First-principles data

Calculations on a neutral As vacancy in Ga4AsP3 (space group P-43m) (32-atom cell) with PBE yield an average outward displacement of the defect's nearest neighbors of -0.224 Å and a largest displacement magnitude among host-lattice atoms of 0.224 Å.

Calculations on the (11-20) surface of Fe2TeSe (space group R-3m) (5.5 Å film) with PET-OMat-S (machine-learned potential) yield a surface energy of 0.49 J m⁻².

With PBEsol, we obtain for a (110) slab of molybdenum (Mo) (space group Im-3m) (11.1 Å thick layer) a surface energy of 3.11 J m⁻². In the lab, Mo (Im-3m) shows a mean surface energy of 1.96 J/m² (solid at melting point).

With PBEsol, we obtain for a (010) slab of zinc germanium nitride (ZnGeN$_2$) (space group P2$_1$/c) (6.4 Å thick layer) a VBM depth below vacuum of 5.83 eV.

With PBEsol, we obtain for the cadmium zinc oxide CdZn$_2$O$_3$ (space group Cm) a computed occupied-unoccupied gap of 0.191 eV and a computed max. energy gap near E$_F$ of 0.300 eV.

Calculations on a neutral magnesium monovacancy (V$_{\mathrm{Mg}}$) (site 2 of 3) in ordered Mg$_{0.5}$Zn$_{0.5}$O (space group P3m1) (36-atom simulation cell) with PBEsol yield an average outward displacement of the defect's nearest neighbors of 0.303 Å and a largest displacement magnitude among host-lattice atoms of 0.559 Å.

With PBEsol, we obtain for a (100) slab of titanium orthosilicate (TiSiO$_4$) (space group Cmmm) (6.3 Å thick layer) a surface energy of 0.72 J m⁻².

Calculations on a nitrogen-for-carbon substitution (N$_{\mathrm{C}}$) in dititanium carbide (Ti$_2$C) (space group I4$_1$/amd) (1 out of 8) with RPBE (remark: doubtful: it includes the strain energy of another functional's geometry) yield a ΔE$_{sub}$ of -1.82 eV.

Calculations on a two-dimensional crystal of orthorhombic germanium monosulfide (1L) with rVV10 yield a cleavage energy E$_{cl}$ of 0.52 J m⁻².

Calculations on a (0001)-oriented slab of vanadium disilicide (VSi$_2$) (approx. thickness 8 Å, Nb instead of the outermost V) with PBEsol yield a WF of 3.74 eV.

With r2SCAN, we obtain for rocksalt sodium chloride (110) (space group Fm-3m) (18.1 Å thick layer) a VBM depth below vacuum of 6.58 eV. When NaCl (Fm-3m) is measured, the ionisation energy is 8.54 eV (photoelectric threshold).

Calculations on cubic boron nitride (110) (9.0 Å thick layer) with HSE06@PBE yield a computed lowest direct band-gap energy E$_{dir}$ of 4.264 eV. Experimentally, BN (hexagonal layered, P63/mmc) has a smallest direct gap of 6.36 eV (film, 300 K, photocurrent excitation spectroscopy).